{"formula": "rhombohedral Ta4Mo3", "sg": "R-3m", "case": "(0001) face, film thickness 13.1 Å", "xc": "DFT-HSE06", "remark": "doubtful: it includes the strain energy of another functional's geometry", "surface energy [J/m2]": 3.10}
{"formula": "orthorhombic BeZnSeTe", "sg": "Pmm2", "case": "Te(i)^{0}, vs. pure elements, 32 atoms/cell", "xc": "optPBE-vdW", "remark": "doubtful: it includes the strain energy of another functional's geometry", "defect formation energy [eV]": 3.15}
{"formula": "orthorhombic Ag3PS4", "sg": "Pmn2_1", "case": "I(S) (site 2 of 3), 1 out of 16", "xc": "DD-r2SCANH", "theoretical widest gap near the Fermi level [eV]": 1.369, "theoretical gap between filled and empty levels [eV]": 1.369, "net spin moment of the cell [μB]": 1, "largest spin moment on one atom [μB]": 0.232, "observed": "undoped Ag3PS4 (Pmn21): optical gap = 2.43 eV (at room temperature, by diffuse reflectance)"}
{"formula": "tetragonal Ti2VCN2", "sg": "I4/mmm", "case": "(1 1 0) face, film thickness 8.3 Å", "xc": "TM", "remark": "doubtful: it includes the strain energy of another functional's geometry", "surface energy [J/m2]": 1.71}
{"formula": "orthorhombic Ti3Ge", "sg": "Cmcm", "case": "(0 1 0) face, film thickness 9.1 Å", "xc": "r2SCAN+SOC", "density of states within about 0.2 eV of the Fermi level [states/eV per atom]": 0.962}
{"formula": "tetragonal BaMg2Bi2", "sg": "I4/mmm", "xc": "DFT-HSE06", "energy of formation [eV/atom]": -0.75}
{"formula": "trigonal Na2ThAs2", "sg": "P-3m1", "xc": "DFT-HSE06", "theoretical widest gap near the Fermi level [eV]": 1.790, "theoretical gap between filled and empty levels [eV]": 1.790}
{"formula": "tetragonal Nb2CrIr9", "sg": "P4/mmm", "case": "Va(Nb)^{0}, vs. pure elements, 48 atoms/cell", "xc": "DFT-PBEsol", "defect formation energy [eV]": 4.28}
{"formula": "hexagonal ScPtNiGa", "sg": "P-6m2", "case": "(11-20) face, film thickness 8.3 Å", "xc": "BEEF-vdW", "density of states within about 0.2 eV of the Fermi level [states/eV per atom]": 0.642}
{"formula": "PbS2", "case": "slab cut parallel to the (010) plane, thickness of about 10 Å, with substitution of the outermost Pb by Ge", "xc": "DFT-PBEsol", "remark": "doubtful", "work function [eV]": 4.61}
{"formula": "HfPd2Cu", "case": "(100) film, about 8 Å thick ({110} on the underlying tetragonal axes), with Au for the outermost Cu", "xc": "DFT-HSE06", "work function [eV]": 4.26}
{"formula": "stannite-type Cu2HgGeS4", "case": "Fe(Ge), 1 out of 4", "xc": "DFT-r2SCAN", "net spin moment of the cell [μB]": 4.001, "largest spin moment on one atom [μB]": 3.497}
{"formula": "monoclinic BaAu11Zn", "sg": "C2/m", "xc": "DFT-PBEsol", "density of states within about 0.4 eV of the Fermi level [states/eV per atom]": 0.275, "shear modulus (Hill average) [GPa]": 21.80, "Young's modulus (Hill average) [GPa]": 61.82, "Poisson's ratio (Hill average)": 0.418}
{"formula": "cubic Cs2MnCl6", "sg": "Fm-3m", "case": "(1 1 0) face, film thickness 14.3 Å", "xc": "DFT-HSE06", "largest spin moment on one atom [μB]": 3.245}
{"formula": "Ruddlesden-Popper Rb3Cd2Cl7", "case": "(1 0 0) face, film thickness 7.8 Å", "xc": "DFT-r2SCAN", "electron affinity [eV]": 3.10}
{"formula": "cubic In2Si2O7", "sg": "Fd-3m", "case": "Bi(In), 1 out of 8", "xc": "DFT-r2SCAN", "lattice constant a [Å]": 9.485, "mean distance from the doped site to its 2 nearest neighbours [Å]": 2.236, "change in volume per atom [%]": 1.707}